Computed values

Compound & Symmetry & Functional & Remark & Calculated band gap [eV] & expt. \\
\hline
orthorhombic InNbB2O6 & No. 31 & HSE06 & - & 3.3 & - \\
orthorhombic LaY3B24 & No. 65 & r2SCAN & - & 0.0 & - \\
trigonal Mn2Ga2S5 & No. 164 & HSE06 & - & 1.5 & band gap = 1.58 eV (powder, diffuse reflectance) \\
rhombohedral V2Te3 & No. 167 & r2SCAN & - & 0.0 & - \\
Sc2Co2Ge & Immm & HSE06 & - & 0.0 & - \\
orthorhombic C15H9N & No. 43 & HSE06 & - & 3.0 & - \\
orthorhombic BaLu2Se4 & No. 62 & r2SCAN+rVV10 & - & 1.6 & - \\
monoclinic KLi2UCl6 & No. 15 & r2SCAN+U & - & 2.6 & - \\
cubic YPtCu4 & No. 216 & r2SCAN & - & 0.0 & - \\
orthorhombic Rb2PdP2 & No. 63 & HSE06 & - & 1.8 & - \\
Cs2MgMnH6 & P-3m1 & HSE06 & - & 2.6 & - \\
C22H24O16Sm2 & P-1 & HSE06 & 4f levels left out & 4.5 & - \\
cubic ordered MgSe0.75S0.25 & No. 221 & GW (G₀W₀@r2SCAN) & - & 3.7 & - \\
La6ZnSe5 & C2/m & r2SCAN+rVV10 & - & 0.0 & - \\
monoclinic NaTi2I6 & No. 5 & r2SCAN+U+rVV10 & - & 0.5 & - \\
monoclinic Cs2Ga2TeS3 & No. 8 & r2SCAN+rVV10 & - & 2.8 & - \\